First-principles data

Crystal, Symmetry, Theory, Remark, Result, experimental value
Ruddlesden-Popper SnBa2O4, -, DFT (r2SCAN), -, lattice thermal conductivity along a at 300 K by the Boltzmann equation in r2SCAN 6.69 W/(m K); lattice thermal conductivity along b at 300 K by the Boltzmann equation in r2SCAN 6.69 W/(m K); lattice thermal conductivity along c at 300 K by the Boltzmann equation in r2SCAN 4.99 W/(m K); free path beyond which half of the heat is carried at 300 K by the Boltzmann equation in r2SCAN 43.2 nm; mean lattice thermal conductivity with one isotope of each element at 300 K by the Boltzmann equation in r2SCAN 6.15 W/(m K); share of the heat-carrying phonons' scattering that is by four-phonon collisions at 300 K by the Boltzmann equation in r2SCAN 8.1 %, -
C12A7 electride (Al7Ca6O16), -, DFT (r2SCAN), "without scattering by electrons; metallic, and in good metals electrons carry most of the heat; the lattice part leaves out scattering by electrons, so may be too high", lattice thermal conductivity along a at 300 K by the Boltzmann equation in r2SCAN 4.48 W/(m K); lattice thermal conductivity along b at 300 K by the Boltzmann equation in r2SCAN 4.48 W/(m K); lattice thermal conductivity along c at 300 K by the Boltzmann equation in r2SCAN 4.48 W/(m K); mean lattice thermal conductivity with one isotope of each element at 300 K by the Boltzmann equation in r2SCAN 4.48 W/(m K); lattice thermal conductivity in its best direction at 300 K by the Boltzmann equation in r2SCAN 4.48 W/(m K), -
antiperovskite BiCa3N, -, DFT (r2SCAN), -, lattice thermal conductivity along a at 300 K by the Boltzmann equation in r2SCAN 5.12 W/(m K); lattice thermal conductivity along b at 300 K by the Boltzmann equation in r2SCAN 5.12 W/(m K); lattice thermal conductivity along c at 300 K by the Boltzmann equation in r2SCAN 5.12 W/(m K); free path beyond which half of the heat is carried at 300 K by the Boltzmann equation in r2SCAN 9.2 nm; mean lattice thermal conductivity with one isotope of each element at 300 K by the Boltzmann equation in r2SCAN 5.18 W/(m K); share of the heat-carrying phonons' scattering that is by four-phonon collisions at 300 K by the Boltzmann equation in r2SCAN 7.9 %, -
B3 CaSe, -, r2SCAN+rVV10, -, lattice thermal conductivity along a at 300 K by the Boltzmann equation in r2SCAN 6.77 W/(m K); lattice thermal conductivity along b at 300 K by the Boltzmann equation in r2SCAN 6.77 W/(m K); lattice thermal conductivity along c at 300 K by the Boltzmann equation in r2SCAN 6.77 W/(m K); free path beyond which half of the heat is carried at 300 K by the Boltzmann equation in r2SCAN 24.3 nm; mean lattice thermal conductivity with one isotope of each element at 300 K by the Boltzmann equation in r2SCAN 6.91 W/(m K); share of the heat-carrying phonons' scattering that is by four-phonon collisions at 300 K by the Boltzmann equation in r2SCAN 12.9 %, -
Be2MgTe3, No. 9, r2SCAN+rVV10, -, lattice thermal conductivity along a at 300 K by the Boltzmann equation in r2SCAN 16.02 W/(m K); lattice thermal conductivity along b at 300 K by the Boltzmann equation in r2SCAN 14.66 W/(m K); lattice thermal conductivity along c at 300 K by the Boltzmann equation in r2SCAN 15.77 W/(m K); free path beyond which half of the heat is carried at 300 K by the Boltzmann equation in r2SCAN 127.9 nm; mean lattice thermal conductivity with one isotope of each element at 300 K by the Boltzmann equation in r2SCAN 17.57 W/(m K); share of the heat-carrying phonons' scattering that is by four-phonon collisions at 300 K by the Boltzmann equation in r2SCAN 10.0 %, -
Sr5P8, No. 12, DFT (r2SCAN), -, lattice thermal conductivity along a at 300 K by the Boltzmann equation in r2SCAN 2.42 W/(m K); lattice thermal conductivity along b at 300 K by the Boltzmann equation in r2SCAN 2.54 W/(m K); lattice thermal conductivity along c at 300 K by the Boltzmann equation in r2SCAN 2.82 W/(m K); free path beyond which half of the heat is carried at 300 K by the Boltzmann equation in r2SCAN 28.1 nm; mean lattice thermal conductivity with one isotope of each element at 300 K by the Boltzmann equation in r2SCAN 2.61 W/(m K); share of the heat-carrying phonons' scattering that is by four-phonon collisions at 300 K by the Boltzmann equation in r2SCAN 9.6 %, -
matlockite-type BiOBr, -, r2SCAN+rVV10, -, lattice thermal conductivity along a at 300 K by the Boltzmann equation in r2SCAN 4.90 W/(m K); lattice thermal conductivity along b at 300 K by the Boltzmann equation in r2SCAN 4.90 W/(m K); lattice thermal conductivity along c at 300 K by the Boltzmann equation in r2SCAN 0.97 W/(m K); free path beyond which half of the heat is carried at 300 K by the Boltzmann equation in r2SCAN 19.8 nm; mean lattice thermal conductivity with one isotope of each element at 300 K by the Boltzmann equation in r2SCAN 3.61 W/(m K); share of the heat-carrying phonons' scattering that is by four-phonon collisions at 300 K by the Boltzmann equation in r2SCAN 12.8 %, -
Ba3V2O8, R-3m, r2SCAN+rVV10, -, lattice thermal conductivity along a at 300 K by the Boltzmann equation in r2SCAN 1.15 W/(m K); lattice thermal conductivity along b at 300 K by the Boltzmann equation in r2SCAN 1.15 W/(m K); lattice thermal conductivity along c at 300 K by the Boltzmann equation in r2SCAN 1.23 W/(m K); free path beyond which half of the heat is carried at 300 K by the Boltzmann equation in r2SCAN 3.5 nm; mean lattice thermal conductivity with one isotope of each element at 300 K by the Boltzmann equation in r2SCAN 1.18 W/(m K); share of the heat-carrying phonons' scattering that is by four-phonon collisions at 300 K by the Boltzmann equation in r2SCAN 39.8 %, -
Al2GaN3, No. 8, DFT (r2SCAN), -, lattice thermal conductivity along a at 300 K by the Boltzmann equation in r2SCAN 110.31 W/(m K); lattice thermal conductivity along b at 300 K by the Boltzmann equation in r2SCAN 156.10 W/(m K); lattice thermal conductivity along c at 300 K by the Boltzmann equation in r2SCAN 116.50 W/(m K); free path beyond which half of the heat is carried at 300 K by the Boltzmann equation in r2SCAN 623.6 nm; mean lattice thermal conductivity with one isotope of each element at 300 K by the Boltzmann equation in r2SCAN 134.65 W/(m K); share of the heat-carrying phonons' scattering that is by four-phonon collisions at 300 K by the Boltzmann equation in r2SCAN 1.9 %, -
Bi6CoO12, P-1, DFT (r2SCAN), without scattering by spins, lattice thermal conductivity along a at 300 K by the Boltzmann equation in r2SCAN 1.12 W/(m K); lattice thermal conductivity along b at 300 K by the Boltzmann equation in r2SCAN 0.88 W/(m K); lattice thermal conductivity along c at 300 K by the Boltzmann equation in r2SCAN 0.86 W/(m K); mean lattice thermal conductivity with one isotope of each element at 300 K by the Boltzmann equation in r2SCAN 0.96 W/(m K); lattice thermal conductivity in its best direction at 300 K by the Boltzmann equation in r2SCAN 1.14 W/(m K), -
CsAsTeO6, P312, DFT (r2SCAN), -, lattice thermal conductivity along a at 300 K by the Boltzmann equation in r2SCAN 8.64 W/(m K); lattice thermal conductivity along b at 300 K by the Boltzmann equation in r2SCAN 8.64 W/(m K); lattice thermal conductivity along c at 300 K by the Boltzmann equation in r2SCAN 1.22 W/(m K); free path beyond which half of the heat is carried at 300 K by the Boltzmann equation in r2SCAN 19.4 nm; mean lattice thermal conductivity with one isotope of each element at 300 K by the Boltzmann equation in r2SCAN 6.24 W/(m K); share of the heat-carrying phonons' scattering that is by four-phonon collisions at 300 K by the Boltzmann equation in r2SCAN 9.1 %, -
β-GaSe, -, r2SCAN+rVV10, -, lattice thermal conductivity along a at 300 K by the Boltzmann equation in r2SCAN 26.69 W/(m K); lattice thermal conductivity along b at 300 K by the Boltzmann equation in r2SCAN 26.69 W/(m K); lattice thermal conductivity along c at 300 K by the Boltzmann equation in r2SCAN 1.89 W/(m K); free path beyond which half of the heat is carried at 300 K by the Boltzmann equation in r2SCAN 137.8 nm; mean lattice thermal conductivity with one isotope of each element at 300 K by the Boltzmann equation in r2SCAN 19.39 W/(m K); share of the heat-carrying phonons' scattering that is by four-phonon collisions at 300 K by the Boltzmann equation in r2SCAN 9.3 %, "GaSe (P-6m2): thermal conductivity = 2 W/(m K) (single crystal, along c, 300 K, read from curves of Guseinov & Rasulov 1966); GaSe (phase not stated): thermal conductivity = 9 W/(m K) (in the basal plane)"
ZrSi2O6, C2/c, DFT (r2SCAN), -, lattice thermal conductivity along a at 300 K by the Boltzmann equation in r2SCAN 8.07 W/(m K); lattice thermal conductivity along b at 300 K by the Boltzmann equation in r2SCAN 8.11 W/(m K); lattice thermal conductivity along c at 300 K by the Boltzmann equation in r2SCAN 12.19 W/(m K); free path beyond which half of the heat is carried at 300 K by the Boltzmann equation in r2SCAN 41.1 nm; mean lattice thermal conductivity with one isotope of each element at 300 K by the Boltzmann equation in r2SCAN 9.31 W/(m K); share of the heat-carrying phonons' scattering that is by four-phonon collisions at 300 K by the Boltzmann equation in r2SCAN 13.6 %, -
CuAu-ordered InCuS2, No. 115, DFT (r2SCAN), -, lattice thermal conductivity along a at 300 K by the Boltzmann equation in r2SCAN 10.00 W/(m K); lattice thermal conductivity along b at 300 K by the Boltzmann equation in r2SCAN 10.00 W/(m K); lattice thermal conductivity along c at 300 K by the Boltzmann equation in r2SCAN 8.54 W/(m K); free path beyond which half of the heat is carried at 300 K by the Boltzmann equation in r2SCAN 174.9 nm; mean lattice thermal conductivity with one isotope of each element at 300 K by the Boltzmann equation in r2SCAN 9.57 W/(m K); share of the heat-carrying phonons' scattering that is by four-phonon collisions at 300 K by the Boltzmann equation in r2SCAN 22.8 %, "InCuS2 (chalcopyrite, I-42d): thermal conductivity = 0.037 W/(cm K)"
Al2Sr3O6, No. 139, DFT (r2SCAN), -, lattice thermal conductivity along a at 300 K by the Boltzmann equation in r2SCAN 10.23 W/(m K); lattice thermal conductivity along b at 300 K by the Boltzmann equation in r2SCAN 10.23 W/(m K); lattice thermal conductivity along c at 300 K by the Boltzmann equation in r2SCAN 6.32 W/(m K); free path beyond which half of the heat is carried at 300 K by the Boltzmann equation in r2SCAN 19.9 nm; mean lattice thermal conductivity with one isotope of each element at 300 K by the Boltzmann equation in r2SCAN 8.96 W/(m K); share of the heat-carrying phonons' scattering that is by four-phonon collisions at 300 K by the Boltzmann equation in r2SCAN 4.3 %, -
In2Mg2SeS4, No. 164, r2SCAN+rVV10, -, lattice thermal conductivity along a at 300 K by the Boltzmann equation in r2SCAN 9.03 W/(m K); lattice thermal conductivity along b at 300 K by the Boltzmann equation in r2SCAN 9.03 W/(m K); lattice thermal conductivity along c at 300 K by the Boltzmann equation in r2SCAN 1.61 W/(m K); free path beyond which half of the heat is carried at 300 K by the Boltzmann equation in r2SCAN 41.8 nm; mean lattice thermal conductivity with one isotope of each element at 300 K by the Boltzmann equation in r2SCAN 6.62 W/(m K); share of the heat-carrying phonons' scattering that is by four-phonon collisions at 300 K by the Boltzmann equation in r2SCAN 10.4 %, -
InScS3, No. 36, r2SCAN+rVV10, -, lattice thermal conductivity along a at 300 K by the Boltzmann equation in r2SCAN 8.38 W/(m K); lattice thermal conductivity along b at 300 K by the Boltzmann equation in r2SCAN 1.39 W/(m K); lattice thermal conductivity along c at 300 K by the Boltzmann equation in r2SCAN 5.93 W/(m K); free path beyond which half of the heat is carried at 300 K by the Boltzmann equation in r2SCAN 60.6 nm; mean lattice thermal conductivity with one isotope of each element at 300 K by the Boltzmann equation in r2SCAN 5.25 W/(m K); share of the heat-carrying phonons' scattering that is by four-phonon collisions at 300 K by the Boltzmann equation in r2SCAN 10.8 %, -
Ga3Sr3N5, No. 2, DFT (r2SCAN), -, lattice thermal conductivity along a at 300 K by the Boltzmann equation in r2SCAN 3.83 W/(m K); lattice thermal conductivity along b at 300 K by the Boltzmann equation in r2SCAN 3.43 W/(m K); lattice thermal conductivity along c at 300 K by the Boltzmann equation in r2SCAN 4.02 W/(m K); free path beyond which half of the heat is carried at 300 K by the Boltzmann equation in r2SCAN 72.3 nm; mean lattice thermal conductivity with one isotope of each element at 300 K by the Boltzmann equation in r2SCAN 3.68 W/(m K); share of the heat-carrying phonons' scattering that is by four-phonon collisions at 300 K by the Boltzmann equation in r2SCAN 7.6 %, -
CrPSe3, No. 12, r2SCAN+rVV10, without scattering by spins, lattice thermal conductivity along a at 300 K by the Boltzmann equation in r2SCAN 1.51 W/(m K); lattice thermal conductivity along b at 300 K by the Boltzmann equation in r2SCAN 3.78 W/(m K); lattice thermal conductivity along c at 300 K by the Boltzmann equation in r2SCAN 3.81 W/(m K); mean lattice thermal conductivity with one isotope of each element at 300 K by the Boltzmann equation in r2SCAN 2.85 W/(m K); lattice thermal conductivity in its best direction at 300 K by the Boltzmann equation in r2SCAN 3.82 W/(m K), -
GaZn2AgSe4, No. 8, r2SCAN+rVV10, -, lattice thermal conductivity along a at 300 K by the Boltzmann equation in r2SCAN 1.27 W/(m K); lattice thermal conductivity along b at 300 K by the Boltzmann equation in r2SCAN 1.74 W/(m K); lattice thermal conductivity along c at 300 K by the Boltzmann equation in r2SCAN 1.20 W/(m K); free path beyond which half of the heat is carried at 300 K by the Boltzmann equation in r2SCAN 7.8 nm; mean lattice thermal conductivity with one isotope of each element at 300 K by the Boltzmann equation in r2SCAN 1.41 W/(m K); share of the heat-carrying phonons' scattering that is by four-phonon collisions at 300 K by the Boltzmann equation in r2SCAN 26.0 %, -
CdCu2GeSe3S, No. 8, DFT (r2SCAN), -, lattice thermal conductivity along a at 300 K by the Boltzmann equation in r2SCAN 4.37 W/(m K); lattice thermal conductivity along b at 300 K by the Boltzmann equation in r2SCAN 3.92 W/(m K); lattice thermal conductivity along c at 300 K by the Boltzmann equation in r2SCAN 4.08 W/(m K); free path beyond which half of the heat is carried at 300 K by the Boltzmann equation in r2SCAN 165.8 nm; mean lattice thermal conductivity with one isotope of each element at 300 K by the Boltzmann equation in r2SCAN 4.01 W/(m K); share of the heat-carrying phonons' scattering that is by four-phonon collisions at 300 K by the Boltzmann equation in r2SCAN 15.2 %, -
ScLiS2, No. 166, DFT (r2SCAN), -, lattice thermal conductivity along a at 300 K by the Boltzmann equation in r2SCAN 6.82 W/(m K); lattice thermal conductivity along b at 300 K by the Boltzmann equation in r2SCAN 6.82 W/(m K); lattice thermal conductivity along c at 300 K by the Boltzmann equation in r2SCAN 2.45 W/(m K); free path beyond which half of the heat is carried at 300 K by the Boltzmann equation in r2SCAN 14.3 nm; mean lattice thermal conductivity with one isotope of each element at 300 K by the Boltzmann equation in r2SCAN 5.39 W/(m K); share of the heat-carrying phonons' scattering that is by four-phonon collisions at 300 K by the Boltzmann equation in r2SCAN 18.3 %, -
CaB2C6, No. 42, r2SCAN+rVV10, -, lattice thermal conductivity along a at 300 K by the Boltzmann equation in r2SCAN 79.88 W/(m K); lattice thermal conductivity along b at 300 K by the Boltzmann equation in r2SCAN 11.06 W/(m K); lattice thermal conductivity along c at 300 K by the Boltzmann equation in r2SCAN 68.82 W/(m K); free path beyond which half of the heat is carried at 300 K by the Boltzmann equation in r2SCAN 32.5 nm; mean lattice thermal conductivity with one isotope of each element at 300 K by the Boltzmann equation in r2SCAN 59.90 W/(m K); share of the heat-carrying phonons' scattering that is by four-phonon collisions at 300 K by the Boltzmann equation in r2SCAN 5.0 %, -
InBiSe3, No. 160, r2SCAN+rVV10, -, lattice thermal conductivity along a at 300 K by the Boltzmann equation in r2SCAN 1.22 W/(m K); lattice thermal conductivity along b at 300 K by the Boltzmann equation in r2SCAN 1.22 W/(m K); lattice thermal conductivity along c at 300 K by the Boltzmann equation in r2SCAN 0.47 W/(m K); free path beyond which half of the heat is carried at 300 K by the Boltzmann equation in r2SCAN 12.7 nm; mean lattice thermal conductivity with one isotope of each element at 300 K by the Boltzmann equation in r2SCAN 0.98 W/(m K); share of the heat-carrying phonons' scattering that is by four-phonon collisions at 300 K by the Boltzmann equation in r2SCAN 11.3 %, -